Calculated properties

Mg15SnTe16 [I-43m], interstitial H by the study of a defect (r²SCAN, against HSE06's band edges, with one trapped carrier's self-interaction removed) -> defect formation enthalpy at mid-gap EF under the growth conditions most favourable to the defect 1.00 eV
triclinic Li3Sb4O12 [#2] by r²SCAN+rVV10 -> atomic volume 11.7 Å³/atom
monoclinic Ba4V2O8Te [#12] by r2SCAN meta-GGA -> atomic volume 20.9 Å³/atom
trigonal ZnSiTeO6 [#149] by DD-RSH-CAM with spin-orbit coupling -> computed energy by which the lowest direct gap exceeds the band gap with the DD-RSH-CAM functional 0.16 eV
tetragonal CsTa24Si6Te24 [#83] by r²SCAN+rVV10 -> Wulff area ratio A_{hkl}/A_total for the dominant form 69 %, equilibrium crystal shape (ECS) flatness 1, elongation of the Wulff polyhedron 9.55, Wulff shape sphericity Ψ 0.59, formation energy of a 5 nm nanoparticle -0.531 eV/atom
orthorhombic BaLuYSn2Se [#38], (001) slab by r²SCAN+rVV10 -> surface energy per unit area 0.62 J/m^2
orthorhombic CuZn5S5I [#26], (010) slab by r²SCAN+rVV10 -> surface energy per unit area 0.17 J/m^2
MoCoSi [Pnma] by r2SCAN meta-GGA -> compression modulus 250 GPa
tetragonal MgAl3SnN5 [#82], (100) slab by r2SCAN meta-GGA -> surface energy per unit area 2.76 J/m^2
KAg2SbS4 [I-42m] by r2SCAN meta-GGA -> atomic volume 25.4 Å³/atom [experiment: volume = 25.01 Å³/atom (diffraction)]
MgHgS2 [R-3m] by r2SCAN meta-GGA -> magnetic moment per atom 0.00 μ_B/atom
monoclinic BaTi2O5 [#5] by r2SCAN meta-GGA -> Wulff-averaged surface energy 0.90 J/m^2, elongation of the Wulff polyhedron 1.14, formation energy of a 5 nm nanoparticle -3.292 eV/atom
monoclinic CaCu2ZrO4 [#13] by DD-RSH-CAM with spin-orbit coupling -> computed Eg 4.61 eV
TaPtSi [Pnma], (210) surface by r2SCAN meta-GGA -> workfunction 4.69 eV
cubic TiIrGe [#216] by r2SCAN meta-GGA -> magnetic moment per atom 0.00 μ_B/atom
tetragonal BeSnP2 [#115] by r²SCAN+rVV10 -> magnetic moment per atom 0.00 μ_B/atom